{"compound": "AgAuBr4", "space_group": "I4/mcm", "method": "r²SCAN", "remark": "without LO-TO splitting", "top optical phonon [cm⁻¹]": 225}
{"compound": "NbOI2Cl", "space_group": "C2", "method": "r²SCAN+rVV10", "lowest optical vibration [cm⁻¹]": 34, "highest vibration at Γ, with the longitudinal shift [cm⁻¹]": 729, "total width of the hyperbolic ranges [cm⁻¹]": 291, "lowest polar vibration [cm⁻¹]": 86}
{"compound": "Rb2HgS2", "space_group": "Pbam", "method": "r²SCAN+rVV10", "change of the mean refractive index with pressure [10⁻³ per GPa]": 34.69, "largest stress-optic coefficient [per TPa]": 26.54, "largest acousto-optic figure of merit for longitudinal sound [10⁻¹⁵ s³/kg]": 67.84, "largest Brillouin figure n⁷p²/ρv [10⁻⁹ m² s/kg]": 925}
{"compound": "CdInGaS4", "space_group": "R3m", "method": "r²SCAN+rVV10", "volume [Å³ per atom]": 23.0, "measured": "CdInGaS4 (P3m1): volume = 24.13 Å³/atom (diffraction)"}
{"compound": "Al2Ti3S6Cl6", "space_group": "P-31m", "method": "an independent-particle absorption spectrum (r²SCAN+D4, shifted to HSE06's gap)", "remark": "by direct transitions alone, 0.38 eV above the indirect gap", "photon energy at which absorption reaches 1 per μm [eV]": 1.21}
{"compound": "NaFeO2", "space_group": "Fd-3m", "method": "r²SCAN+U", "holes' least distance to the next band, among the states near their edge [eV]": 0.01, "hole mass in the lightest direction [mₑ]": 2.68, "hole mass in the heaviest direction [mₑ]": 2.68, "holes' distance to the next band at their edge [eV]": 0.19, "distance from the electrons' edge to the other spin's [eV]": 0.00, "distance from the holes' edge to the other spin's [eV]": 0.00}
{"compound": "SrS3", "space_group": "Imm2", "method": "r²SCAN", "net moment [μB per atom]": 0.00}
{"compound": "Al2VO4(PO4)", "space_group": "C2", "method": "evGW0", "computed band gap [eV]": 8.05}
{"compound": "Hf2GeAs3", "space_group": "P-4m2", "method": "linear response in PBEsol", "electron-phonon coupling λ": 0.48}
{"compound": "CeCd2O2F4", "space_group": "P-3m1", "method": "mBJ", "computed band gap in mBJ [eV]": 2.31}
{"compound": "NaGeBr3", "space_group": "R3c", "method": "r²SCAN+rVV10", "computed band gap [eV]": 2.33}
{"compound": "Pb2Pd5Se6", "space_group": "R-3m", "method": "r²SCAN", "density [g/cm³]": 8.41, "energy above competing phases [meV/atom]": 96, "cohesive energy [eV/atom]": 3.54, "states at Fermi level [per eV per atom]": 0.50}